Calculated properties

With r2SCAN+rVV10, we obtain for PbSc2S4 (Pnma) a volume of 21 Å³ per atom. Experimentally, PbSc2S4 (Pnma) has a volume of 21.40 Å³/atom (diffraction).

With r²SCAN, we obtain for ZrNiAl-type AlPdTb a volume of 20 Å³ per atom.

With r²SCAN, we obtain for magnesium nickel germanide (Mg₂NiGe₂) (C2/m) a volume of 17 Å³ per atom.

With r2SCAN+rVV10, we obtain for titanium aluminum carbide (Ti₃AlC) (Pm3̄m) a volume of 14 Å³ per atom.

With r2SCAN+rVV10, we obtain for the Zr-In compound Zr₈In (Cmcm) (spin polarization neglected) a volume of 23 Å³ per atom.

Calculations on calcium titanium tungsten oxide (Ca₂TiWO₆) (P2₁/c) with r2SCAN+U+rVV10 yield a volume of 12 Å³ per atom.

Calculations on GaZnPS (R3m) with HSE06+D3 yield a volume of 20 Å³ per atom.

With HSE, we obtain for VSiO₃ (C2/c) a volume of 10 Å³ per atom.